Simulation summary

Compound & Space group & System & Method & Computed direct band gap [eV] & measured \\
\hline
wurtzite CdSe & - & biaxially strained by +1.6% in the (11$\bar{2}$0) plane, cell otherwise fixed & TASK & 1.896 & unstrained CdSe (wurtzite, P63mc): band gap 1.73 eV (at Γ) \\
MgAg2TiSe4 & I-4 & +2.25% shear strain between [110] and [001] & HSE06 & 2.382 & - \\
rhombohedral ZnSnF$_{6}$ & R$\bar{3}$ & biaxially strained by +3% in the (0001) plane, cell otherwise fixed & vdW-DF-cx & 3.846 & - \\
trigonal ordered Ba$_{0.5}$Ca$_{0.5}$AgAs & P$\bar{3}$m1 & - & r2SCAN & 0.263 & - \\
rhombohedral ScCd$_{3}$AlO$_{6}$ & R3m & - & GW (G0W0 from PBEsol) & 1.857 & - \\
Nowotny–Juza LiZnAs & - & - & HSE06@PBE & 1.554 & band gap 1.5 eV (direct) \\
rhombohedral ordered Ga$_{0.25}$Al$_{0.75}$N & R3m & at 12 GPa & evGW0@PBEsol & 5.207 & Ga0.25Al0.75N (alloy, wurtzite, P63mc): band gap 5.25 eV (film, 300 K, deep-UV photoluminescence) \\
CdSiF6 & Fm-3m & - & r²SCAN+D4 & 6.114 & - \\
trigonal ordered In$_{0.5}$Ga$_{0.5}$S$_{0.75}$Se$_{0.25}$ & P3m1 & - & LDA & 0.798 & - \\
trigonal BeZn$_{2}$Te$_{3}$ & P3m1 & at 1.5 GPa & LDA+U & 1.945 & - \\
gamma-InSe & R3m & - & r²SCANh & 1.224 & smallest direct gap 1.35 eV (rhombohedral) \\
orthorhombic YBi$_{3}$O$_{4}$Se$_{2}$ & Amm2 & biaxially strained by +1% in the (001) plane, cell otherwise fixed & r2SCAN & 2.216 & - \\